Simulation summary

When Rb2KYF6 (space group P21/c) is calculated with r2SCAN, the bulk modulus K is 34 GPa.
We ran r2SCAN on W2CrReB4 (space group Pmm2) and found that its atomic volume is 9.9 Å³ per atom.
We ran PBE on L10 VPt and found that its shear modulus of elasticity is 142 GPa and its Young's modulus is 357 GPa.
When WMoOBr3Cl4 (space group P1, No. 1) is calculated with r2SCAN+rVV10, the largest site-resolved magnetic moment is 1.91 μ_B and the volume magnetization μ0M is 0.00 T.
When Hg5O4I2 (space group C2/m) is calculated with r2SCAN+D4, the volumetric mass density is 7.91 g/cc and the formation energy ΔEcp relative to the most competing phases is 94 meV atom⁻¹.
We ran r2SCAN+U on LiFe2F5 (space group Fddd, No. 70) and found that its atomic volume is 13.6 Å³ per atom.
We ran PBEsol on Ba2CoWO6 (space group Fm-3m, No. 225) and found that its bandwidth W of the frontier d manifold is 1.81 eV, its largest hopping integral in the frontier d bands is 0.126 eV and its frontier d-level spread is 0.90 eV.
When MnSbO4 (space group I41md) is calculated with PBE, the atomic volume is 11.5 Å³ per atom.
We ran r2SCAN+rVV10 on AuGaSe2 (space group Ibam, No. 72) and found that its formation energy is -0.46 eV atom⁻¹.
We ran r2SCAN+rVV10 on Ni3Sb2S2 (space group R-3m, No. 166) and found that its net magnetic moment μ is 0.00 μ_B/atom.
When Hg2MoSe2 (space group P63/mmc, No. 194) is calculated with HSEsol, the formation energy is -0.45 eV atom⁻¹.
We ran PBE on CeRh2Ga2 (space group P4/nmm, No. 129) and found that its largest site-resolved magnetic moment is 0.68 μ_B, its volume magnetization μ0M is 0.10 T, its absolute DOS spin polarization at EF is 57 % and its energetic preference for ferromagnetism over the lowest-lying alternative ordering is 0.0 meV per magnetic atom.
We ran r2SCAN+rVV10 on AgPb4O4Cl (space group P4/n, No. 85) and found that its net magnetic moment μ is 0.00 μ_B/atom.
When CuBS2 (space group C222) is calculated with DD-r2SCANH with spin-orbit coupling, the theoretical band gap is 2.73 eV. As measured, CuBS2 (I-42d) has a band gap of 3.61 eV (powder, UV-Vis diffuse reflectance).
We ran r2SCAN on Cd2TcO4 (space group Pbam, No. 55) and found that its formation energy is -1.44 eV atom⁻¹.
When LuGaO3 (space group R-3, No. 148) is calculated with r2SCAN, the net magnetic moment μ is 0.00 μ_B/atom.
When Sc5InAl2O12 (space group P1, No. 1) is calculated with r2SCAN, the formation energy is -3.46 eV atom⁻¹.
We ran r2SCAN+rVV10 on Ca6N (space group P-3m1, No. 164) and found that its formation energy is -0.37 eV atom⁻¹.
We ran AFQMC on cohesion (with the RPA's size correction) on InPS4 (space group I-4, No. 82) and found that its atomisation energy per atom calculated with AFQMC is 3.52 eV atom⁻¹ and its fraction of the cohesive energy due to electron correlation is 50 %.
We ran DD-RSH-CAM with spin-orbit coupling on InPaO4 (space group C2/c, No. 15) and found that its theoretical band gap is 5.63 eV.
When GdRuC2 (space group Cmcm) is calculated with r2SCAN, the net magnetic moment μ is 1.71 μ_B/atom.
When Ba2LuSbO6 (space group Fm-3m, No. 225) (no spin) is calculated with r2SCAN, the atomic volume is 14.6 Å³ per atom.
When LiF (space group Fm-3m) is calculated with HISS, the theoretical electronic band gap at the HISS level is 13.00 eV and the offset of the lowest direct gap above the band gap calculated with HISS is 0.00 eV. In the lab, it shows a band gap of 13.6 eV (direct).
When ZrNI (space group R-3m, No. 166) is calculated with r2SCAN+rVV10, the volumetric mass density is 6.10 g/cc, the formation energy ΔEcp relative to the most competing phases is 14 meV atom⁻¹ and the atomisation energy per atom is 5.73 eV atom⁻¹. Experiment gives ZrNI (FeOCl type, Pmmn) a density of 5.31 g/cm³ (X-ray density, X-ray powder diffraction).